When HfNi₂B₂ (I4/mmm) is calculated with r2SCAN, the electrical resistivity at 300 K is 13 μΩ·cm. When Sc₃RhAl₃Si₂ (P-62m) is calculated with PBEsol, the electrical resistivity at 300 K is 38 μΩ·cm. We ran PBEsol on GaBNSb (P3m1) ((0001) plane strained biaxially by +3.6%, remaining dimensions unchanged) and found that its electrical resistivity at 300 K is 57 μΩ·cm. We ran PBEsol on AlAg (Pmmn) and found that its electrical resistivity at 300 K is 6 μΩ·cm. When HfNi₂Cu (I4/mmm) is calculated with r2SCAN, the electrical resistivity at 300 K is 12 μΩ·cm. In the lab, PdGe (Pnma) shows a resistivity of 30 μΩ cm (film, 295 K). When PdGe (P4/nmm) is calculated with r2SCAN, the electrical resistivity at 300 K is 12 μΩ·cm. When ordered Hf₀.₅Zr₀.₅Mo (Fm-3m) (at the lattice parameters of HfTaMo₂) is calculated with r2SCAN (remark: doubtful), the electrical resistivity at 300 K is 33 μΩ·cm. When Ti3LiAl2 (Cmmm) (on the lattice of Ti3ZnAl2) is calculated with PBEsol, the electrical resistivity at 300 K is 29 μΩ·cm. When GaAlNAs (P3m1) (external pressure of 3 GPa) is calculated with r2SCAN, the electrical resistivity at 300 K is 46 μΩ·cm. When Ir₃Au (Cmmm) is calculated with r2SCAN, the electrical resistivity at 300 K is 18 μΩ·cm. We ran r2SCAN on TiTaNbC₃ (P4mm) and found that its electrical resistivity at 300 K is 24 μΩ·cm. As measured, NbN0.75 (alloy) has a resistivity of 109 μΩ cm (300 K). We ran r2SCAN on γ-Nb₄N₃ (remark: doubtful) and found that its electrical resistivity at 300 K is 36 μΩ·cm. When HfAl7 (Fm-3m) is calculated with PBEsol, the electrical resistivity at 300 K is 16 μΩ·cm. When CaYPd₄Ga₂ (P-6m2) is calculated with PBEsol, the electrical resistivity at 300 K is 15 μΩ·cm. When KRh₂P₂ (I4/mmm) is calculated with PBEsol, the electrical resistivity at 300 K is 20 μΩ·cm. We ran PBEsol on Zr₃C₂ (C2/m) (at the lattice parameters of Ti₃C₂) and found that its electrical resistivity at 300 K is 25 μΩ·cm.